Compound & Symmetry & Functional & E$_{form}$ [eV atom⁻¹] & experiment \\
\hline
pyrochlore Mn$_2$In$_2$O$_7$ & - & r2SCAN meta-GGA & -1.95 & - \\
CoPt3 & R-3m & r2SCAN meta-GGA & -0.08 & - \\
LiNbO3-type MgTiO3 & R3c & r2SCAN meta-GGA & -3.22 & MgTiO3 (R-3): formation enthalpy = -1572 kJ/mol (powder, 298 K, quoted from thermochemical tables) \\
W4ReSi10 & Immm & r2SCAN meta-GGA & -0.30 & - \\
monoclinic Na$_3$AuGa$_4$Si$_8$O$_{24}$ & P2 & r2SCAN meta-GGA & -2.55 & - \\
tetragonal Ni$_8$Zn$_3$GeSi$_{12}$ & I$\bar{4}$m2 & r2SCAN meta-GGA & -0.34 & - \\
tetragonal Rh$_3$Nb$_4$O$_{14}$ & P4$_2$/mnm & r2SCAN meta-GGA & -2.19 & - \\
hexagonal CsTiVW$_7$Si$_{18}$N$_{36}$ & P$\bar{6}$m2 & r2SCAN meta-GGA & -1.14 & - \\